Computed values

RbK4AgAs2 (R-3m) / r2SCAN / computed lowest direct band-gap energy E_dir 1.373 eV
Cd2HgZnSeTe3 (Pmm2) / HSE06 / atomic volume 32.1 Å3/atom
Zr8Zn4InGa3 (Immm), -1.5% biaxial strain parallel to (010) / PET-OMAD-S (machine-learned potential) / energy relative to the unstrained structure 2.402 meV atom⁻¹ / ⟨σ_∥⟩ (tension positive) -1.492 GPa
La3GeS2 (C2/c) / HSE06 / computed E_gap 0.00 eV
RbKCsP (P63mc) / sX-LDA (remark: doubtful: the gap is so narrow that the bands may be crossed or inverted) / computed E_gap 0.04 eV
rutile SnO2 (P42/mnm) / rigid-ion Morse (force field) / elastic Debye temperature θ_D 592.5 K; vs measured: Debye temperature 563 K (rutile)
lanthanum tantalate (Cmc21) / SevenNet-l3i5+D3(BJ) (machine-learned potential) / atomic volume 13.7 Å3/atom; vs measured: volume 13.72 Å³/atom (diffraction)
strontium iron niobate (C2/m), uniaxial strain ε = +2.4% along [010] / PBEsol (remark: not the ground state) / magnetic moment 0.49 μB per atom
Pt3Ag7 (C2/m), +0.75% biaxial strain in the (001) plane / HSE06 / computed E_gap 0.00 eV
CaPb3 (Pm-3m), -3% biaxial strain parallel to (001) / PBEsol / softest optical mode frequency at q = 0 (negative if unstable) 40.19 cm⁻¹
Ba2MgMoO6 (P4/mmm), P4/mmm ordered phase, 67% dissimilar pairs / mTASK / computed E_gap 1.35 eV; vs measured: Ba2MgMoO6 (Fm-3m): band gap 2.7 eV (powder, diffuse reflectance)
Rb2CsRuF6 (Fm-3m) / PBEsol / E_f -2.27 eV atom⁻¹